First-principles data

1. rhombohedral Sn2SrAs2 (space group R-3m, rhombohedral): r²SCAN+rVV10 cell volume per atom 27.5 Å³ per atom; vs experiment: volume = 27.27 Å³/atom (diffraction)
2. Zr3BiN (space group Pm-3m): DFT (r2SCAN) cell volume per atom 18.9 Å³ per atom
3. orthorhombic FeSi2: DFT-PBEsol cell volume per atom 12.2 Å³ per atom; vs experiment: volume = 12.54 Å³/atom (diffraction)
4. rhombohedral PrCsS2 (space group R-3m, rhombohedral): DFT (r2SCAN) cell volume per atom 32.0 Å³ per atom
5. orthorhombic Nb3NaO8 (space group Ibam, orthorhombic): DFT (r2SCAN) cell volume per atom 11.2 Å³ per atom; vs experiment: volume = 11.08 Å³/atom (diffraction)
6. SbTeSe4 (space group P2/m): optB88-vdW cell volume per atom 27.6 Å³ per atom
7. monoclinic EuKAsSe3 (space group P21/c, monoclinic): r²SCAN+rVV10 cell volume per atom 27.9 Å³ per atom
8. hexagonal Ir3SmB2 (space group P6/mmm, hexagonal): DFT (r2SCAN) cell volume per atom 13.6 Å³ per atom
9. tetragonal InMg2CuSe4 (space group I-42m, tetragonal): DFT (r2SCAN) cell volume per atom 25.4 Å³ per atom
10. A-site-ordered perovskite Ru4Cu3CaO12: DFT (r2SCAN) cell volume per atom 10.2 Å³ per atom; vs experiment: volume = 10.25 Å³/atom (diffraction)
11. Tm2AlTe (space group Cmcm): DFT (r2SCAN) cell volume per atom 25.9 Å³ per atom
12. hexagonal AuMg3 (space group P63cm, hexagonal): DFT (r2SCAN) cell volume per atom 19.8 Å³ per atom; vs experiment: AuMg3 (P-3c1): volume = 19.73 Å³/atom (diffraction)